Simulation summary

tetragonal LaAu<sub>2</sub>Zn<sub>2</sub>B (P4/mmm) was studied in MACE-MPA-0 (machine-learned potential), where its modulus of rigidity (Hill average) equals 35.98 GPa, its VRH Young's modulus equals 95.79 GPa, its elastic stiffness constant C<sub>11</sub> equals 166.2 GPa, its elastic stiffness constant C<sub>12</sub> equals 55.79 GPa, its elastic stiffness constant C<sub>13</sub> equals 68.16 GPa and its elastic stiffness constant C<sub>33</sub> equals 135.6 GPa.

trigonal ZrWS<sub>3</sub>Te (P3m1) was studied in vdW-DF2, where its E<sub>form</sub> equals -0.8 eV per atom.

Within MN12-SX, orthorhombic Al<sub>2</sub>SSe<sub>2</sub> (Imm2) is found to have a calculated minimum direct energy gap of 3.327 eV.

monoclinic Sr<sub>2</sub>PdPtSb<sub>2</sub> (Pc) was studied in DFT-PBEsol, where its softest optical mode frequency at q = 0 (negative if unstable) equals 49.93 cm-1.

hexagonal MgMoN<sub>2</sub> (P6<sub>3</sub>/mmc) was studied in PBEsol on HSE06 bands + SOC, where its μ<sub>h</sub>,ab (300 K) equals 641.8 cm²/Vs, its c-axis μ<sub>p</sub> at 300 K equals 243.4 cm²/Vs, its average μ<sub>h</sub> in the strain plane at 300 K equals 442.6 cm²/Vs and its μ<sub>h</sub>,⊥ (⊥ to strained plane, T = 300 K) equals 641.8 cm²/Vs.

orthorhombic Na<sub>3</sub>HF<sub>2</sub> (Immm) was studied in DFT (LDA), where its mean clamped-ion dielectric constant equals 2.274 and its long-wavelength refractive index n<sub>∞</sub> averaged over polarisation directions equals 1.508.

monoclinic LaScInN<sub>3</sub> (P2/m) (on the lattice of YScInN3) was studied in HISS, where its calculated band gap equals 1.3 eV.

Within hybrid DFT (HSE06), orthorhombic ordered W<sub>0.5</sub>Mo<sub>0.5</sub>Rh (Pmmm) is found to have a mean density of states in a window of roughly ±0.2 eV centred on E<sub>F</sub> of 0.380 states/eV per atom, a modulus of rigidity (Hill average) of 177.0 GPa, a VRH Young's modulus of 448.1 GPa, a ν<sub>H</sub> of 0.266, a speed of sound (longitudinal, polycrystalline) of 6.282 km s⁻¹ and a S-wave velocity of the polycrystalline material of 3.549 km s⁻¹.

Within PET-OMAD-S (machine-learned potential), Mo5Ge2Si3 (P4/mmm) is found to have a mean atomic volume of 14 Å3/atom.

Within PET-MAD-S 1.6 (machine-learned potential), Pd2InF8 (C2/m) (+0.5% uniaxial strain along [010]) (remark: without LO-TO splitting) is found to have a highest phonon wavenumber at q = 0 (without LO–TO splitting) of 583 cm-1.

Within DFT (r2SCAN), monoclinic CsTlIn<sub>2</sub>I<sub>4</sub> (P2/m) (+1% uniaxial strain along [010], other dimensions held) is found to have a mean clamped-ion dielectric constant of 4.667 and a long-wavelength refractive index n<sub>∞</sub> averaged over polarisation directions of 2.160.

orthorhombic Cs<sub>2</sub>TaNbO<sub>6</sub> (Imm2) was studied in AM05, where its electron band mass equals 1.01 mₑ.

cubic BeO<sub>2</sub> (Pa-3) was studied in PET-OMat-S (machine-learned potential), where its modulus of rigidity (Hill average) equals 114.5 GPa, its VRH Young's modulus equals 290.8 GPa, its elastic stiffness constant C<sub>11</sub> equals 278.5 GPa, its elastic stiffness constant C<sub>12</sub> equals 176.0 GPa, its elastic stiffness constant C<sub>44</sub> equals 194.6 GPa and its ν<sub>H</sub> equals 0.269.

tetragonal NbRh (P4/mmm) (+3.6% shear strain between [100] and [001]) was studied in DFT (r2SCAN), where its calculated band gap equals 0.0 eV. Experimentally, unstrained NbRh (L1_0, P4/mmm) has a band gap of 0 eV (a metal, no gap).

ZnCd4SSe4 (Imm2) was studied in DFT (r2SCAN), where its a-axis lattice constant equals 4.206 Å, its length of lattice vector b equals 4.229 Å, its lattice constant c equals 30.13 Å, its density ρ equals 5.348 g/cm^3 and its mean NN distance equals 2.571 Å.

tetragonal BaSrCa<sub>2</sub>P<sub>2</sub>O (I4mm) was studied in DFT-PBEsol, where its bulk modulus K equals 57 GPa.

Within HSE06+D3(BJ), rhombohedral PtTe (R-3m) (+2.4% uniaxial strain along [1-100]) is found to have a calculated band gap of 0.0 eV. In experiments on unstrained PtTe (R-3m), the band gap is 0 eV (a metal, no gap).

PtAu2Zn (Cmm2) was studied in DFT (r2SCAN), where its mean atomic volume equals 16 Å3/atom.

hexagonal HfPtZn<sub>4</sub> (P6/mmm) was studied in DFT-PBEsol, where its bulk resistivity × MFP, basal plane equals 18.89 10⁻¹⁶ Ω m², its out-of-plane (c-axis) ρλ product equals 12.85 10⁻¹⁶ Ω m², its ν<sub>H</sub> equals 0.314, its speed of sound (longitudinal, polycrystalline) equals 4.387 km s⁻¹, its S-wave velocity of the polycrystalline material equals 2.284 km s⁻¹ and its elastic Debye temperature θ<sub>D</sub> equals 309.3 K.

Within vdW-DF-cx, trigonal In<sub>7</sub>Pb<sub>2</sub> (P-31m) (remark: doubtful) is found to have a mean density of states in a window of roughly ±0.2 eV centred on E<sub>F</sub> of 0.462 states/eV per atom.

tetragonal YScOSe<sub>2</sub> (P4/nmm) was studied in AM05, where its mean density of states in a window of roughly ±0.2 eV centred on E<sub>F</sub> equals 0.215 states/eV per atom.

Within r²SCAN+D3(BJ), monoclinic GaAl<sub>4</sub>BAs<sub>6</sub> (Cm) is found to have an electron band mass of 0.17 mₑ.

Within DFT-PBEsol, In6WO12 (R-3) (-1.2% uniaxial strain along [0001]) is found to have a softest optical mode frequency at q = 0 (negative if unstable) of 87.01 cm-1, a mean clamped-ion dielectric constant of 5.445, a long-wavelength refractive index n<sub>∞</sub> averaged over polarisation directions of 2.333 and a double refraction (n<sub>e</sub> − n<sub>o</sub>) of -0.074.

trigonal NiWTe (P3m1) was studied in optB88-vdW, where its elastic stiffness constant C<sub>44</sub> equals -8.96 GPa.